Computed values

Sc₃InAl₄N₈ [R3̄m] | PET-MAD-S 1.6+D3(BJ) (machine-learned potential) | cell volume per atom: 10 Å3/atom
B2 CoFe [Pm3̄m], +3% strain along [111], no Poisson relaxation | WC | magnetic moment per atom: 2.2 μB per atom [lab value: unstrained CoFe (Pm-3m): saturation moment per atom 2.42 μB (ordered alloy)]
Pb₆S₃Se₂Te [P2/m], ε_[100] = -1%, uniaxial | GGA-PBEsol | longest S bond length in the first coordination shell: 3.053 Å | strain averaged over the two transverse directions: 0.331 %
ordered Ga₀.₅Al₀.₅N [P3m1], (0001) plane strained biaxially by +2%, remaining dimensions unchanged | PET-OMat-S (machine-learned potential) (remark: without LO-TO splitting) | highest-frequency Γ mode without LO–TO splitting: 660 1/cm
ordered Sb₂S₀.₅Te₂.₅ [Pm], ε_[001] = +3%, uniaxial | PBE+D3(BJ) | cell volume per atom: 31 Å3/atom
A15 V₃Sn | GGA-PBE | ΔE_f: -0.1 eV per atom [lab value: formation enthalpy -66.9 kJ/mol (cubic, 298 K)]
ordered Sr₀.₅Ca₀.₅F₂ [R3̄m] | PET-MAD-S 1.6 (machine-learned potential) | ΔE_f: -4.3 eV per atom
Li₂Pt₅Zn₅ [Cmm2], -0.5% equibiaxial strain in (001) | GGA-PBE | density of states N(E) averaged over approximately E_F ± 0.4 eV: 0.342 states/eV per atom
LaLiOS [P4/nmm] | GGA-PBE | calculated lowest direct bandgap: 3.169 eV
TiSn₂S₆ [P3̄m1] | PBE+D3(BJ) | cell volume per atom: 21 Å3/atom
ZnIn₂GeO₆ [P6̄m2] | GGA-PBE | cell volume per atom: 12 Å3/atom
TaSnS₂Se₂, two-dimensional crystal | LDA | cell length a: 3.528 Å | b-axis lattice constant: 6.522 Å | mean nearest-neighbour (NN) spacing: 2.497 Å | thickness between the outermost atoms: 3.062 Å | shortest bond length from S to its first coordination sphere: 2.415 Å | longest S bond length in the first coordination shell: 2.698 Å
Ba₂SrNb₃O₉ [P4/mmm] | GGA-PBE | density of states N(E) averaged over approximately E_F ± 0.4 eV: 0.249 states/eV per atom
LiBaGaF₆ [P3̄1c] | GGA-PBE (remark: doubtful) | harmonic average of the effective mass of holes over crystal directions: 3.640 m₀
WNbTe4, sheet, +2% biaxial strain in its plane | r²SCAN | mean nearest-neighbour (NN) spacing: 2.779 Å | thickness between the outermost atoms: 4.201 Å | shortest bond length from Nb to its first coordination sphere: 2.772 Å | longest Nb bond length in the first coordination shell: 3.004 Å
hcp hafnium [P6₃/mmc] | PBEsol+U | cell volume per atom: 22 Å3/atom [lab value: volume 22.38 Å³/atom (diffraction)]
ordered Sn₀.₁₂₅Ge₀.₂₅Si₀.₆₂₅ [P3m1], -1.6% equibiaxial strain in (0001) | rev-vdW-DF2 | density of states N(E) averaged over approximately E_F ± 0.2 eV: 0.140 states/eV per atom
FeCoSi₄ [Fd3̄m] | WC (remark: doubtful: it includes the strain energy of another functional's geometry) | energy relative to the ordered R3̄m structure: 0.441 meV/atom
Sn₃GeSi₂N₈ [Pm], ε_[001] = +2%, uniaxial | r²SCAN+D3(BJ) | calculated band gap E_g: 1.3 eV
LaBiAl₂O₆ [Fm3̄m] | r²SCAN (remark: doubtful) | harmonic average of the effective mass of holes over crystal directions: 1.269 m₀
MnP-type tungsten phosphide [Pnma], ε_[100] = -1%, uniaxial | GGA-PBE | cell volume per atom: 15 Å3/atom [lab value: unstrained WP (Pnma): volume 14.39 Å³/atom (diffraction)]
W₂CrO₉ [Cmmm] | PET-OMat-S (machine-learned potential) (remark: without LO-TO splitting) | highest-frequency Γ mode without LO–TO splitting: 896 1/cm
Ge3Si3N8 [R3] | GGA-PBEsol | cell length a: 9.373 Å | c-axis length: 5.755 Å | D_calc: 4.712 g cm⁻³ | mean nearest-neighbour (NN) spacing: 1.765 Å | shortest bond length from Si to its first coordination sphere: 1.734 Å | longest Si bond length in the first coordination shell: 1.787 Å
Ru₂Ni₂SiGe₃ [Pm] | r²SCAN (remark: doubtful: it includes the strain energy of another functional's geometry) | ΔE_f: -0.4 eV per atom
Cs2InAlH6 [Fm-3m] | GGA-PBEsol | D_calc: 4.280 g cm⁻³ | mean nearest-neighbour (NN) spacing: 2.121 Å | cell length a: 8.626 Å | mean bond length between the In site and its 6 nearest neighbours: 2.520 Å
Ag₈Cu₇Al [P3m1] | PET-OMat-S (machine-learned potential) | ΔE_f: 0.1 eV per atom
In₃GaP₃As [Pmm2], -2.4% equibiaxial strain in (001) | GGA-PBEsol | calculated lowest direct bandgap: 0.385 eV
Ba₂BiTaO₆ [I4/m], ε_[001] = +2.4%, uniaxial | LDA (remark: doubtful) | shortest bond length from Ba to its first coordination sphere: 2.718 Å
RuNiAl₂ [Fm3̄m] | PET-MAD-S 1.6 (machine-learned potential) | K_0: 185 GPa
Al5BN6 [P3m1] | rSCAN | harmonic average of the effective mass of holes over crystal directions: 0.780 m₀
TaWB2 [R-3m] | GGA-PBE | ΔE_f: -0.4 eV per atom
PbSeO₃ (lead selenite), two-dimensional crystal, +3% in-plane biaxial strain | r²SCAN+SOC | harmonic average of the effective mass of holes over crystal directions: 2.480 m₀ | strain energy per atom: 6.180 meV/atom | average in-plane stress (tensile positive): 0.792 N/m